Calculated properties

Y4Si5Ge (space group C2/m) by r²SCAN → density of states within about 0.2 eV of the Fermi level 0.253 states/eV per atom
C2I4O2Pt2 (space group C2/c) by rVV10 → volume 28.3 Å³ per atom
Al3Rh4Mg (space group Cmmm), (001) biaxial strain, ε = +0.5% by PET-OMAD-S (machine-learned potential) → energy relative to the unstrained cell 0.659 meV/atom, mean in-plane stress, positive in tension 1.565 GPa
AlAgGeS4 (space group I-4), +2% strain applied along the [001] axis by TASK → median energy of the optical transitions 7.416 eV
ZnMnO3 (space group Cmcm) by r²SCAN → largest spin moment on one atom 2.284 μB
CdPb6S7 (space group I4/mmm), (001) biaxial strain, ε = +0.5% by PET-OMAD-S (machine-learned potential) → volume 25.2 Å³ per atom
GaCdCo2Ir2Ti2 (space group P-4m2), in the unit cell of Ti2Ir2Co2ZnGa by r²SCAN → elastic constant C13 226.4 GPa, elastic constant C33 288.3 GPa, elastic constant C44 130.7 GPa, largest spin moment on one atom 1.115 μB, Poisson's ratio (Hill average) 0.363, longitudinal speed of sound in a polycrystal 5.335 km/s
Al5CuPtAg (space group P4mm), in the unit cell of CoPtCuAl5 by r²SCAN → mean distance to the nearest neighbour 2.585 Å, mean distance from the Ag site to its 8 nearest neighbours 2.695 Å
VTi3O8 (space group Immm) by PBEsol+DMFT → largest lasting moment of a d shell in the paramagnet 0.969 μB, largest instantaneous moment of a d shell 1.539 μB
half-Heusler SnPtTi by r²SCAN → volume 19.7 Å³ per atom [observed: volume 19.48 Å³/atom (diffraction)]
PtTi5 (space group Cmmm) by LDA → density of states within about 0.2 eV of the Fermi level 1.311 states/eV per atom
PbO2 (space group I4_1/amd) by r2SCAN+D3(BJ) (remark: doubtful: it includes the strain energy of another functional's geometry) → energy relative to the rutile structure 89.49 meV/atom
ordered In0.5Al0.5N (space group P3m1) by PBEsol → theoretical band gap 0.93 eV [observed: In0.5Al0.5N (alloy, wurtzite, P63mc): optical gap 2.56 eV (film, sputtered on sapphire, degenerate n-type 10^20-10^21 cm-3, Burstein-Moss shifted)]
GaAg5As (space group P4/mmm) by r²SCAN → density 8.798 g/cm³, mean distance to the nearest neighbour 2.736 Å, lattice constant a 4.329 Å, lattice constant c 6.889 Å, mean distance from the Ag site to its first shell of neighbours 2.903 Å
ErTlS2 (space group P6_3/mmc) by HISS → largest spin moment on one atom 2.787 μB
Ca3P2 (space group P6_3/mmc) by HSE06 → density 1.967 g/cm³, mean distance to the nearest neighbour 2.792 Å, lattice constant a 4.731 Å, lattice constant c 15.86 Å, mean distance from the P site to its first shell of neighbours 2.876 Å [observed: Ca3P2 (trigonal, R3m): density 2.51 g/cm³]
Al2FeMn4O (space group P-3m1) by PBEsol+SOC → density of states within about 0.2 eV of the Fermi level 0.986 states/eV per atom, largest spin moment on one atom 2.336 μB, largest orbital moment on one atom, in size 0.029 μB
C5H2BrI2N (space group P2_1/c) by rVV10 → volume 18.0 Å³ per atom [observed: volume 18.93 Å³/atom (299 K, diffraction)]
Ag2Co4WTi (space group P-4m2) by HSE06 → density of states within about 0.2 eV of the Fermi level 0.245 states/eV per atom
C18H4Cl4Sb4S4 (space group P-1) by HSE06+D3 (remark: doubtful: it relaxed to a cell whose proportions differ from the given one's by over 8%) → volume 18.5 Å³ per atom
AlAg2Ti3 (space group P4/mmm) by PET-OMat-S (machine-learned potential) → energy of formation -0.10 eV per atom
hcp Ar by rVV10 (remark: doubtful: two programs disagree under rVV10) → volume 34.6 Å³ per atom
Ge2Bi2Te5, 2D sheet by revTPSS → ionization potential 5.08 eV
TaTiVGe3 (space group Imm2) by r²SCAN → density of states within about 0.2 eV of the Fermi level 0.743 states/eV per atom